DFT results

## Cs3Rb3H3BrCl2 in Cm
r²SCAN results
calculated band-gap energy: 3.61 eV

## Cu2GaAlO4 in P-6m2
HSE06 results
calculated band-gap energy: 2.79 eV
experimental value: CuAl0.5Ga0.5O2 (alloy, R-3m): band gap 2.84 eV (optical absorption)

## antiperovskite Mg3NBi, under 10 GPa
r2SCAN50 results
calculated band-gap energy: 3.91 eV

## Zr2NbN3 in P-3m1
HSE06 results
calculated band-gap energy: 0.00 eV

## SiBr3 in R-3, under 4 GPa
HSE06+D3 results
calculated band-gap energy: 5.05 eV

## CsScS2 in P6_3/mmc
HSE06 results
calculated band-gap energy: 2.69 eV

## CdTiN2 in R-3m, on the lattice of CdHfN2
PBEsol results
calculated band-gap energy: 0.79 eV

## La3CuSnSe7 in P63, -4.5% uniaxial strain along [11-20]
LDA results
calculated band-gap energy: 1.03 eV

## Y2C3N6 in C2/m, +2.4% biaxial strain in the (001) plane
HSE06 results
calculated band-gap energy: 3.69 eV

## TiTaHfAl5 in P4/mmm
AM05 results
calculated band-gap energy: 0.00 eV

## ScInPbI6 in P312
rSCAN results
calculated band-gap energy: 2.30 eV

## ScBi3Se4Cl4 in Cm
rVV10 results
calculated band-gap energy: 1.43 eV

## ScNaTe2 in P-3m1
HLE17 results
calculated band-gap energy: 1.04 eV
experimental value: ScNaTe2 (R-3m): band gap 1.2 eV (powder, optical absorption)

## Li2Nb2Se3S in P3m1
Hartree-Fock results
calculated band-gap energy: 5.35 eV

## La2ZnGa in Pmm2
SOGGA results
calculated band-gap energy: 0.00 eV

## ScGaAl2N4 in P-42m
r2SCAN+rVV10 results
calculated band-gap energy: 3.47 eV

## ScSbSe3 in P21/m, -2% uniaxial strain along [100]
DD-RSH-CAM results
calculated band-gap energy: 1.19 eV

## diamond-cubic Ge
SCAN results
remark: doubtful: the gap is so narrow that the bands may be crossed or inverted
calculated band-gap energy: 0.11 eV

## Be3HgTe4 in P-43m
PBEsol results
calculated band-gap energy: 0.97 eV

## InScCu4 in F-43m
HSE06 results
calculated band-gap energy: 0.00 eV

## HgGa4P4Te in R3m, under biaxial strain of -3.6% in the (0001) plane
LDA results
calculated band-gap energy: 0.00 eV

## CaPtSi in P4/nmm
HSE06 results
calculated band-gap energy: 0.00 eV

## YOCl in R-3m
LDA results
calculated band-gap energy: 4.19 eV

## CSi7 in Pmm2
HSE06 results
calculated band-gap energy: 0.22 eV

## cubic TiC, uniaxial ε_[110] = +1.5%, ε⊥ = 0
LDA results
calculated band-gap energy: 0.00 eV

## LuTaN2O in Pmc2_1
MS-B86bl results
calculated band-gap energy: 1.65 eV

## Pt4AgTiCu4 in Pmmm, ε_biax = -4.5% in the (100) plane, all other strains zero
HSE06 results
calculated band-gap energy: 0.00 eV

## GaAl2N3 in Imm2, uniaxially strained by +0.75% along [001]
DD-r2SCANH results
calculated band-gap energy: 5.24 eV
experimental value: GaAl2N3 (alloy, P63mc): band gap 4.87 eV (film, optical transmittance and reflectance)

## BeZnTe2 in P-4m2, +1.6% uniaxial strain along [110], other dimensions held
HSE12s results
calculated band-gap energy: 2.60 eV

## CdHgSe2 in P3m1, (3+3) SL
HSE06 results
calculated band-gap energy: 0.48 eV

## Cs4Na3LiSe4 in I-42m
HSE06 results
calculated band-gap energy: 3.11 eV

## CdLaYAl in F-43m
HSE06 results
calculated band-gap energy: 0.00 eV